Calculated properties

compound	space group	system	lab value	functional	remark	result
hcp Al(10-10) surface	#194	7.4 Å slab	-	PBEsol	-	average DOS within approximately ±0.2 eV of the Fermi level 0.420 states/eV per atom
ordered Mg<sub>0.5</sub>Cd<sub>0.5</sub>S	-	(11-20) slab, ~8 Å thick ({110} of the parent cubic lattice), outermost S replaced by Se	-	HSE06@PBE	-	CBM depth below vacuum 3.63 eV
wurtzite SZn(10-10) surface	-	13.1 Å slab	SZn (phase not stated): electron affinity = 4 eV	PBEsol	-	CBM depth below vacuum 3.75 eV
cadmium sulfide (CdS)	-	(110) slab, around 15 angstroms thick, outermost sulfur swapped out for tellurium	-	PBE	-	average nearest-neighbor distance ⟨d<sub>NN</sub>⟩ 2.562 Å; height difference Δz between the highest and lowest atoms 13.72 Å; distance from a substituted site to the nearest host atom in the film 2.739 Å
intermetallic Fe<sub>2</sub>Mn(0001) surface	#164	6.0 Å slab	-	PBEsol	not the ground state; doubtful	calculated bandgap 0.00 eV
hexagonal CdSe(11-20) surface	-	4.3 Å slab	CdSe (wurtzite, P63mc): ionisation energy = 6.62 eV (photothreshold)	PBE	-	ionization potential 5.85 eV
BiSbSeTe<sub>2</sub>	#160	2D sheet, N = 3 layers	-	LDA	-	calculated bandgap 0.24 eV
intermetallic Ir<sub>2</sub>Cu(101) surface	#140	7.1 Å slab	-	RPBE	-	average DOS within approximately ±0.2 eV of the Fermi level 1.088 states/eV per atom
O<sub>2</sub>Si	#9	-	volume = 14.74 Å³/atom (diffraction)	non-SCC DFTB (tight binding)	-	V/N 14.3 A^3/atom
intermetallic LaY	#156	-	-	PBE	-	bulk elastic modulus 32 GPa
marcasite FeS<sub>2</sub>	#58	-	-	HSE06	-	calculated bandgap 2.14 eV
MoSTe	R3m	sheet, 1 layer	-	PBE+D3(BJ)	doubtful	ionization potential 4.46 eV
Pb3CdS4	R-3m	(11-20) surface, 6.1 Å film	-	PBEsol	-	γ<sub>surf</sub> 0.52 J/m^2
titanium niobium nitride (Ti<sub>4</sub>NbN<sub>5</sub>)	#166	O incorporated on the N sublattice (ON) (site 2 of 3), x_O = 20%	-	PBE	-	a-axis length 3.017 Å; c-axis lattice parameter 37.75 Å; ⟨d<sub>NN</sub>⟩ (dopant site, 6-fold coordination) 2.214 Å; change in cell volume per atom 0.895 %
As<sub>2</sub>O<sub>6</sub>Pb	#162	-	-	PBEsol	-	formation energy from the elements -1.38 eV atom⁻¹
intermetallic LiHg<sub>3</sub>(0001) surface	#194	4.7 Å slab	-	rev-vdW-DF2	-	work function 4.11 eV
ordered AlP<sub>0.5</sub>As<sub>0.5</sub>	#160	neutral vacancy on the Al sublattice (VAl) (next to 1 As and 3 P), relative to the pure elements, supercell of 28 atoms	-	PBE+D3(BJ)	doubtful: it includes the strain energy of another functional's geometry	energy of formation 5.06 eV
rock-salt AgBr	Fm-3m	Zn substituting for Ag, 1 in 16	-	PBEsol	-	substitution energy 0.25 eV
cadmium cobalt telluride (CdCoTe<sub>2</sub>)	#160	-	-	MACE-MPA-0 (machine-learned potential)	not the ground state	formation energy from the elements -0.06 eV atom⁻¹
Pb2Sn2S2TeSe	Pm	-	-	PBEsol	-	mixing enthalpy with respect to R3m PbSnSSe and R3m PbSnSTe 9.648 meV atom⁻¹
BiSbI6	R3	sheet, 3 layers	-	HSE06@PBE	-	CBM depth below vacuum 3.71 eV
In3GaTeSe3	P3m1	neutral Se vacancy (site 3 of 3), 32-atom cell, from the pure elements	-	LDA	doubtful: it includes the strain energy of another functional's geometry	energy of formation 2.61 eV
tetragonal perovskite O<sub>3</sub>PbTi	-	neutral vacancy on the O sublattice (VO) (2-fold site), biaxially strained by +0.5% in the (001) plane, supercell of 30 atoms, pure-element chemical potentials	-	rSCAN	doubtful: it includes the strain energy of another functional's geometry	energy of formation 5.38 eV
willemite-II Si3N4	I-43d	O substituting for N, 12.5% O	-	r2SCAN	-	a-axis length 6.476 Å; ⟨d<sub>NN</sub>⟩ (dopant site, 3-fold coordination) 1.810 Å; change in cell volume per atom 1.587 %